Calculations on bismuth orthoniobate (BiNbO4) [C2/c, No. 15] with DD-RSH-CAM with spin-orbit coupling yield a calculated E_gap of 3.9 eV. Measurements on BiNbO4 (phase not stated) find a band gap of 2.6 eV.
With r²SCAN, we obtain for tungsten diboride (WB2) [Pmmn, No. 59] a calculated E_gap of 0.0 eV. Experimentally, WB2 (P63/mmc) has a band gap of 0 eV (metallic, no gap).
With HSE06, we obtain for rubidium aluminum oxide (Rb5AlO4) [Pnma, No. 62] a calculated E_gap of 2.8 eV.
Calculations on BIrO3 [R-3c, No. 167] with HSE06 yield a calculated E_gap of 3.6 eV.
Calculations on Dy2EuN6Ta2W [Cmcm, No. 63] with r²SCAN (remark: 4f levels left out) yield a calculated E_gap of 0.0 eV.
Calculations on β1-NiZn [P4/mmm, No. 123] with r2SCAN-L yield a calculated E_gap of 0.0 eV.
Calculations on Bi3La4O4Sr2Te [P4/mmm, No. 123] with r²SCAN yield a calculated E_gap of 0.0 eV.
With PBEsol, we obtain for lithium rhodium arsenide (Li2RhAs) [F-43m, No. 216] a calculated E_gap of 0.0 eV.
With HSE06, we obtain for silver bismuth titanium oxide (AgBiTi2O6) [R3, No. 146] a calculated E_gap of 3.5 eV.
Calculations on the Ta-Ru-Cd-Sn compound Ta2Ru4CdSn [I41/amd, No. 141] with HSE06 yield a calculated E_gap of 0.3 eV.
With DD-r2SCANH, we obtain for TbInF4 [Cm] (remark: 4f levels left out) a calculated E_gap of 4.5 eV.
Calculations on rubidium disilicate (Rb2Si2O5) [C2/c, No. 15] with PBEsol yield a calculated E_gap of 4.7 eV.
Calculations on lithium tantalum nitride (LiTaN2) [R-3m, No. 166] with HSE06 yield a calculated E_gap of 2.1 eV.
With HSE06, we obtain for AgInP4S6 [P3, No. 143] a calculated E_gap of 2.3 eV.
With HSE06, we obtain for iron gallium nitride (FeGa2N3) [I-4m2, No. 119] a calculated E_gap of 3.2 eV.
With PBEsol, we obtain for Bi2PdO4 [P4/ncc] a calculated E_gap of 0.1 eV.
With r2SCAN+U, we obtain for rubidium magnesium manganese fluoride (Rb2MgMnF6) [Fm-3m, No. 225] a calculated E_gap of 5.1 eV.
With an optimally tuned hybrid with spin-orbit coupling, we obtain for NaW2SbO8 [P1] a calculated E_gap of 4.4 eV.
Calculations on strontium gallium phosphide (SrGa2P2) [P63/mmc, No. 194] with HSE06 yield a calculated E_gap of 0.7 eV.
With DD-RSH-CAM with spin-orbit coupling, we obtain for K2O6SbTa [P23, No. 195] a calculated E_gap of 6.8 eV.
Calculations on SmTaO4 [Cmc21] with r²SCAN (remark: 4f levels left out) yield a calculated E_gap of 4.0 eV. Measurements on SmTaO4 (C2/c) find an optical gap of 3.68 eV (diffuse reflectance).
With TASK, we obtain for LiBeP [P63mc] a calculated E_gap of 2.3 eV.
Calculations on Ca4F8N9Na3 [C2/m, No. 12] with r2SCANh yield a calculated E_gap of 5.3 eV.
Calculations on indium iridium sulfide (InIrS3) [I41/amd, No. 141] with r2SCAN+rVV10 yield a calculated E_gap of 1.0 eV.